With PET-OMat-S (machine-learned potential), we obtain for Mo₂NbTa₃ (space group #123) an isotropic shear modulus μ (Hill approximation) of 47.25 GPa, a polycrystalline Young's modulus (Hill) of 131.6 GPa, a second-order elastic constant C11 of 303.8 GPa, a second-order elastic constant C12 of 162.3 GPa, a second-order elastic constant C13 of 155.6 GPa and a second-order elastic constant C33 of 291.5 GPa.
With WC, we obtain for N₃Ti₂Y (space group #164) a mean density of states in a window of roughly ±0.2 eV centred on E_F of 0.346 states/eV per atom.
With LDA, we obtain for iridium monoboride (IrB) (space group #194) a mean density of states in a window of roughly ±0.2 eV centred on E_F of 0.148 states/eV per atom.
Calculations on GeHfO₄ (space group #20) with HSE06 yield a theoretical density of 3.468 g/cm³, a ⟨d_NN⟩ of 1.764 Å, a unit-cell edge length a of 8.451 Å, a lattice parameter b of 8.451 Å, a c-axis length of 8.450 Å and an average distance from the Hf site to its 4 nearest neighbors of 1.928 Å.
Calculations on Mo₂Si₄TiZr (space group #6) with PBEsol yield an E_f of -0.60 eV/atom.
With r2SCAN, we obtain for CuInSb (space group P3m1) a mean density of states in a window of roughly ±0.2 eV centred on E_F of 0.403 states/eV per atom, a Fermi velocity averaged over the Fermi surface of 10.71 10⁵ m/s, a direction-averaged ω_p of 7.591 eV, an unscreened plasma energy in the basal plane of 7.373 eV, an unscreened plasma frequency along c of 8.009 eV and a direction-averaged ρλ of 9.706 10⁻¹⁶ Ω m².
With PET-MAD-S 1.6 (machine-learned potential), we obtain for GeSi3 (space group Cmcm) (-2.25% biaxial strain in the (001) plane) a volume of 20.1 Å^3/atom.
Calculations on barium disulfide (BaS₂) (space group #140) with HSE12 yield a computed minimum direct energy gap of 3.016 eV.
Calculations on sodium ozonide (NaO₃) (space group #4) (at 20 GPa) with HISS (remark: doubtful: the cell's symmetry or starting geometry may have kept it from a lower structure) yield a volume of 9.0 Å^3/atom. In experiments on NaO3 (Imm2) at ambient pressure, the volume is 13.33 Å³/atom (diffraction).
With LDA, we obtain for Cd₂SSe₃Zn₂ (space group #156) a Debye temperature from elastic constants of 231.9 K.
With r2SCAN+SOC, we obtain for TaNbMo2C3 (space group R3m) an E_f of -0.29 eV/atom.
With HSE06, we obtain for Fe5In (space group P-3m1) a net magnetization of 2.37 μ_B/atom.